PdNi3Ge2Si2 in Pm (+2% biaxial strain in the (001) plane) was studied in PBE, where its volume per atom equals 14 A^3/atom. Within PET-OMAD-S+D3(BJ) (machine-learned potential), alpha-BeBr₂ is found to have a volume per atom of 24 A^3/atom. In experiments on BeBr2 (Ibam), the volume is 26.77 Å³/atom (diffraction). Within PBEsol, a sheet of InGaSe2 (+0.75% biaxial strain in its plane) is found to have a lowest optical phonon frequency at Γ (imaginary shown as negative) of 44.34 cm^-1. Within rVV10, rock salt MgO is found to have a volume per atom of 10 A^3/atom. Experimentally, it has a volume of 9.34 Å³/atom (296 K, diffraction). Within rev-vdW-DF2, Re1 S2 Te2 V1 in P6̄m2 (remark: doubtful: it includes the strain energy of another functional's geometry) is found to have an E_f of -0.3 eV atom⁻¹. InSn in Cmme (-1.5% biaxial strain in the (100) plane) was studied in PBE, where its average DOS within approximately ±0.2 eV of the Fermi level equals 0.486 states/eV per atom, its average electron speed at the Fermi level equals 10.05 10⁵ m/s and its avg. in-plane stress (+ = tension) equals -0.392 GPa. Within WC, Au1 Cu2 Ni1 Sn2 in I4mm is found to have an average DOS within approximately ±0.2 eV of the Fermi level of 0.343 states/eV per atom. Within LDA, Cd1 O1 S1 Sr1 in R3m (under an applied pressure of 4 GPa) is found to have a theoretical energy band gap of 1.1 eV. ordered AlIn₀.₅Ga₀.₅O₃ in R3 was studied in PBEsol, where its arithmetic mean of the Voigt and Reuss shear moduli equals 101.3 GPa, its E_Hill equals 262.0 GPa, its second-order elastic constant C11 equals 383.2 GPa, its second-order elastic constant C12 equals 168.1 GPa and its second-order elastic constant C13 equals 118.1 GPa. C in Fd-3m was studied in r2SCAN, where its a-axis length equals 3.563 Å, its ρ_calc equals 3.527 g/cc and its average nearest-neighbor distance ⟨dNN⟩ equals 1.543 Å. When it is measured, a = 3.567 Å (cubic, single crystal, 300 K) and the density is 3.52 g/cm³ (diamond, natural). Within PBEsol, Ag1 Li5 O2 S1 in P4/mmm (-1.5% [100] uniaxial strain) is found to have an energy difference ΔE with respect to the unstrained lattice of 1.022 meV/atom and a uniaxial stress (tension positive) of -1.443 GPa. Within r2SCAN, InGa2PAs2 in P3m1 (remark: without LO-TO splitting) is found to have a highest optical phonon frequency at Γ of 331 cm^-1. Within LDA, Cd4 Hg1 Te6 Zn1 in Cm (under an applied pressure of 4 GPa) is found to have a volume per atom of 30 A^3/atom. Ag1 O3 Ta1 in Pm3̄m was studied in LDA, where its me* equals 0.32 mₑ. Within PBE+D3(BJ), Cl2 Fe2 O5 Sr3 in I4/mmm (constrained to the Sr₃Fe₂O₅Br₂ lattice) is found to have an average nearest-neighbor distance ⟨dNN⟩ of 2.301 Å and a ⟨dNN⟩ (Cl site, 18-fold coordination) of 3.587 Å. Within PBE+D4, an ultrathin sheet of Bi2 S1 Te2 is found to have a me* of 0.10 mₑ.